First-principles data

LiZr2In3 in P4/mmm by DFT (PBE) => net magnetic moment μ 0.00 Bohr magnetons per atom
KCaIrH6 in P3m1 by r2SCAN meta-GGA => formation energy from the elements -0.56 eV atom⁻¹
CsIO3 in I-43m by r2SCAN+rVV10 => theoretical Eg^dir 3.40 eV [experiment: CsIO3 (R3m): band gap = 4.2 eV (powder)]
LiCePd6 in Fm-3m by r2SCAN meta-GGA => calculated density 10.16 g/cm^3, E_compound − E_competing phases 1 meV per atom, cohesive energy of the solid 4.33 eV atom⁻¹, density of states at the Fermi level 0.49 per eV per atom
monoclinic AlNbO4 in C2/m by r2SCAN meta-GGA => atomic volume 11.8 Å3/atom
RbTaCl6 in F-43m, temperature: 600, doping: 21 by a constant relaxation time in r2SCAN => thermoelectric power for 10²¹ electrons/cm³ at 600 K assuming a constant relaxation time -196 uV/K, S (p-type, 10²¹ cm⁻³, 600 K, constant τ) 199 uV/K
Li2UF5 in Cmmm by r2SCAN+U => theoretical Eg^dir 2.67 eV
MoAl5 in P6322 by DFT (PBEsol) => full-QHA αV/3 at 300 K (PBEsol) 11.2 ppm/°C, PBEsol thermal expansion mode cancellation ratio −α_neg/α_pos at 300 K 0.0 %
FePTe in P21/c by r2SCAN meta-GGA => static k value 29.3
RbBiB2O6 in Ama2 by r2SCAN meta-GGA => ε∞ 3.51, lowest zone-centre optical mode frequency 40 1/cm, ω_max(Γ) with LO–TO splitting 1428 1/cm
ZnBe3Te4 in P-43m by r2SCAN meta-GGA => electron effective mass m* 0.34 mₑ
vacancy-ordered double perovskite Cs2TeCl6 in Fm-3m by the Bethe-Salpeter equation (on r2SCAN's bands) => total oscillator strength of the lowest bright exciton 1.40 per nm³, singlet–triplet energy gap ΔEST 1052.8 meV, S1 exciton binding energy (BSE) 0.845 eV, first bright exciton energy above S1 0.000 meV
BiSbTeS2 in R3m by r2SCAN+rVV10 => atomic volume 27.9 Å3/atom
C15 LaRh2 in Fd-3m by DFT (PBE) => formation energy from the elements -0.68 eV atom⁻¹
LiMg2HgCd2 in Pmma by DFT (PBEsol) => formation energy from the elements -0.23 eV atom⁻¹
YScCCl2 in R3m by r2SCAN+rVV10 => calculated density 3.63 g/cm^3, E_compound − E_competing phases 30 meV per atom, cohesive energy of the solid 5.62 eV atom⁻¹